Calculated properties

Compound & Symmetry & Case & Theory & Remark & Electron affinity (EA) [eV] & measured \\
\hline
Mg2Zn2S3Te & Cm & (010) surface, 8.0 Å film & r2SCAN & - & 3.09 & - \\
RbSb & P2$_{1}$/c & (010) slab, 7.2 Å film & r2SCAN & - & 2.57 & - \\
CsVSe2 & C2/c & (001) surface, 8.0 Å film & LDA & - & 3.53 & - \\
AlGeP & P3m1 & (11$\bar{2}$0) slab, 9.8 Å film & TM & - & 4.67 & - \\
Tl$_{2}$ZnF$_{4}$ & I4/mmm & (100) slab, 6.2 Å film & EV93 & - & 2.54 & - \\
ZrVS$_{4}$ & Pc & (010) slab, 6.0 Å film & r2SCAN+SOC & - & 5.49 & - \\
Al$_{5}$P$_{3}$AsSb & R3m & (11$\bar{2}$0) slab, 8.0 Å film & r2SCAN & - & 4.19 & - \\
ordered MoSe$_{1.5}$Te$_{0.5}$ & P2/m & free-standing 2D crystal, 1 layer & HSE06+D3 & doubtful & 3.89 & - \\
Ba$_{2}$PI & R$\bar{3}$m & (11$\bar{2}$0) slab, 11.7 Å film & r2SCAN & - & 1.81 & - \\
InGa$_{2}$As$_{3}$ & C2 & (100) slab, 12.3 Å film & r2SCAN & - & 3.95 & - \\
ScSbO$_{4}$ & P2$_{1}$/c & (001) slab, 7.9 Å film & HISS & - & 3.82 & - \\
ordered ZnSe$_{0.5}$Te$_{0.5}$ & Cm & (010) slab, 4.1 Å film & r2SCAN & - & 2.91 & - \\
potassium trifluoromanganate (KMnF$_{3}$) & - & (100) surface slab, about 9 Å thick & r2SCAN & not the ground state & 2.21 & - \\
Zn$_{2}$ZrF$_{8}$ & C2/m & (001) slab, 4.3 Å film & HSE06 & - & 2.75 & - \\
zinc telluride (ZnTe) & P6$_{3}$mc & (10$\bar{1}$0) slab, 7.4 Å film & r2SCAN & - & 3.54 & ZnTe (F-43m): electron affinity = 3.53 eV \\
AlAsSiS & P3m1 & sheet, 2 layers & LDA & doubtful & 4.77 & - \\